Calculated properties

GaAlS2Se (Cm, no. 8), substitutional lead impurity at the aluminum site (Pb_Al), site fraction 1/6
functional: MACE-MPA-0 (machine-learned potential)
energy of substitution: 2.3 eV

Pb2SeTe (Pmmn, no. 59), neutral fluorine at an interstitial site (F_i), supercell size: 32 atoms, reference: pure elements
functional: PET-MAD-S 1.6 (machine-learned potential)
E_f: -2.5 eV

YRh4Ge2 (P42/mnm, no. 136), (001) facet, 9.6 Å thick layer
functional: HSE06
computed VBM–CBM gap: 0.0 eV

Cd7ZnTe8 (P3m1, no. 156), neutral tellurium monovacancy (V_Te) (site 1 of 8), 48 atoms/cell
functional: HSE06
mean radial displacement of the defect's first coordination shell (positive outward): -0.501 Å
maximum change in position of a host atom: 0.986 Å

BaHOBr (Pnma, no. 62), (010) facet, 4.3 Å thick layer
functional: PBEsol
E_vac − E_VBM: 6.4 eV

Cd4ZrTiO8 (P2221, no. 17)
functional: LDA
remark: doubtful: it includes the strain energy of another functional's geometry
alloy formation enthalpy from the P4322 parent compounds Cd2TiO4 and Cd2ZrO4: 3.428 meV per atom

Y2VIr3 (R-3m, no. 166), neutral iridium monovacancy (v_Ir), supercell size: 24 atoms, reference: pure elements
functional: r2SCAN+SOC
remark: doubtful: it includes the strain energy of another functional's geometry
E_f: 3.3 eV

AuCl2 (Cmce, no. 64)
functional: r2SCAN+D3(BJ)
average volume per atom: 25 Å^3/atom
observed: AuCl2 (P-1): volume 25.38 Å³/atom (diffraction)

ZnSnPSb (Cc, no. 9), substitutional silicon impurity at the phosphorus site (Si_P), x_Si = 10%
functional: HSE06
computed largest E_g near the Fermi energy: 0.850 eV
computed highest occupied to lowest unoccupied eigenvalue gap: 0.000 eV

CrAl12 (Im-3, no. 204), (001) facet, 11.2 Å thick layer
functional: rVV10
density of electronic states g(E) within roughly 0.2 eV on either side of the Fermi level: 0.479 states/eV per atom

V3Mo3Sn2 (R32, no. 155), neutral vanadium monovacancy (v_V), supercell size: 32 atoms, reference: pure elements
functional: HSE06
remark: doubtful: it includes the strain energy of another functional's geometry
E_f: 2.9 eV

Ba3LaO4 (I4/mmm), (100) surface, 8.0 Å film
functional: r²SCAN
density of electronic states g(E) within roughly 0.2 eV on either side of the Fermi level: 0.438 states/eV per atom

TaNb10 (C2/m, no. 12)
functional: HSE12s
computed VBM–CBM gap: 0.0 eV

chalcopyrite AgAlTe2, Bi substituting for Al, 1 in 8
functional: HSE06
computed largest E_g near the Fermi energy: 1.736 eV
computed highest occupied to lowest unoccupied eigenvalue gap: 1.736 eV
observed: undoped AgAlTe2 (chalcopyrite, I-42d): band gap 2.2 eV

KCdFBr2 (P21/m)
functional: PBEsol
average volume per atom: 28 Å^3/atom

V4AgS8 (I-4m2, no. 119), (001) facet, 14.4 Å thick layer
functional: r²SCAN
electron work function: 5.7 eV